{"formula": "tetragonal BSi2As", "sg": "I-42d", "case": "(001) biaxial strain, ε = -0.75%", "xc": "HSE06", "calculated band gap [eV]": 0.64}
{"formula": "cubic TiScBa2O6", "sg": "Fm-3m", "xc": "HISS", "calculated band gap [eV]": 0.00}
{"formula": "Sc2InGaN4", "sg": "C2/m", "xc": "r2SCAN", "calculated band gap [eV]": 2.13}
{"formula": "trigonal Mo2WO8", "sg": "P-3m1", "case": "(0001) biaxial strain, ε = +1.5%", "xc": "BEEF-vdW", "calculated band gap [eV]": 0.00}
{"formula": "monoclinic NbScS4", "sg": "P2/c", "xc": "HSE06", "calculated band gap [eV]": 0.92}
{"formula": "orthorhombic Zn3VNb2Ti6", "sg": "Cmmm", "case": "(001) biaxial strain, ε_∥ = +2.4%, ε_⊥ = 0", "xc": "HISS", "calculated band gap [eV]": 0.00}
{"formula": "orthorhombic NbAsS", "sg": "Immm", "case": "+1.5% axial strain in the [001] direction", "xc": "r2SCAN", "calculated band gap [eV]": 0.00}
{"formula": "solid hydrogen peroxide (HO)", "case": "(110) biaxial strain, ε_∥ = +2.4%, ε_⊥ = 0", "xc": "GLLB-SC", "calculated band gap [eV]": 8.16}
{"formula": "half-Heusler CoZrSb", "xc": "vdW-DF2", "calculated band gap [eV]": 1.02}
{"formula": "hexagonal GaLaGe", "sg": "P6/mmm", "xc": "PBEsol", "calculated band gap [eV]": 0.00}
{"formula": "monoclinic Al2ScYN4", "sg": "P2/m", "case": "(001) biaxial strain, ε = +1.2%", "xc": "GW (G₀W₀@r²SCAN)", "calculated band gap [eV]": 1.58}
{"formula": "rhombohedral Sc2NiO", "sg": "R3m", "xc": "LDA", "calculated band gap [eV]": 0.00}
{"formula": "orthorhombic Al2GaPSb2", "sg": "Imm2", "xc": "r²SCAN+SOC", "calculated band gap [eV]": 0.66}
{"formula": "Zr4CdSiC2", "sg": "P-6m2", "case": "on the lattice of Zr4InSiC2", "xc": "HSE06", "calculated band gap [eV]": 0.00}
{"formula": "Mo4Rh", "sg": "R-3m", "lab value": "Mo0.8Rh0.2 (alloy): band gap 0 eV (a metal, no gap)", "xc": "PBEsol+DMFT", "calculated band gap [eV]": 0.00}
{"formula": "scheelite-type MoCaO4", "case": "+1% axial strain in the [001] direction", "lab value": "unstrained MoCaO4 (I41/a): band gap 4.76 eV (single crystal, optical absorption edge)", "xc": "HSE06", "calculated band gap [eV]": 4.89}